SrMgZnTe (space group F-43m)
functional: r²SCAN+rVV10
formation energy: -0.38 eV per atom

triclinic NiSe6Br2 (space group No. 2)
functional: r²SCAN+rVV10
formation energy: -0.15 eV per atom

tetragonal SrMg3Tl (space group No. 107)
functional: r2SCAN meta-GGA
formation energy: -0.15 eV per atom

Na3Y(BO3)2 (space group Pnma)
functional: r2SCAN meta-GGA
formation energy: -2.69 eV per atom

rhombohedral Na2BiCuCl6 (space group No. 146)
functional: r2SCAN meta-GGA
formation energy: -1.41 eV per atom

cubic RbNbBr6 (space group No. 216)
functional: r²SCAN+rVV10
formation energy: -1.26 eV per atom

cubic TiW2Re (space group No. 225)
functional: GGA-PBE
formation energy: -0.17 eV per atom

monoclinic AuOBr (space group No. 14)
functional: r²SCAN+rVV10
formation energy: -0.14 eV per atom

rock-salt thorium monocarbide (space group No. 225)
functional: r²SCAN+rVV10
formation energy: -0.43 eV per atom
observed: formation enthalpy -29.6 kcal/mol (single crystal, 298 K)

tetragonal lead bromocarbonate (space group No. 127)
functional: r²SCAN+rVV10
formation energy: -1.37 eV per atom

triclinic K2In2Al3F13 (space group No. 2)
functional: r²SCAN+rVV10
formation energy: -3.36 eV per atom

trigonal PdSb5 (space group No. 164)
functional: DFT-LDA
formation energy: -0.09 eV per atom

hexagonal Ca7Al5Si5H3 (space group No. 187)
functional: r2SCAN meta-GGA
formation energy: -0.44 eV per atom

hexagonal SrPtCd (space group No. 189)
functional: r2SCAN meta-GGA
formation energy: -0.74 eV per atom

BaSbF (space group P4/nmm)
functional: r²SCAN+rVV10
formation energy: -2.48 eV per atom

monoclinic SbAsOS2 (space group No. 14)
functional: r2SCAN meta-GGA
formation energy: -0.57 eV per atom

tetragonal CsRb(N3)Br (space group No. 129)
functional: r2SCAN meta-GGA
formation energy: -0.78 eV per atom

tetragonal YFe2B2 (space group No. 139)
functional: r2SCAN meta-GGA
formation energy: -0.34 eV per atom

tetragonal Zr5NiSb9 (space group No. 85)
functional: r2SCAN meta-GGA
formation energy: -0.64 eV per atom

proustite (silver thioarsenite)
functional: r²SCAN+rVV10
formation energy: -0.15 eV per atom
observed: formation enthalpy -111.3 kJ/mol, or -0.1648 eV/atom (powder, 298 K, high-temperature reaction calorimetry)

trigonal K3Au2C6 (space group No. 164)
functional: r²SCAN+rVV10
formation energy: -0.09 eV per atom

monoclinic Nb3AsTeI5 (space group No. 6)
functional: DFT-LDA
formation energy: -0.47 eV per atom

orthorhombic TlBi3O4Br2 (space group No. 38)
functional: r2SCAN meta-GGA
formation energy: -1.23 eV per atom

triclinic W2Ru2Al11 (space group No. 2)
functional: GGA-PBE
formation energy: -0.34 eV per atom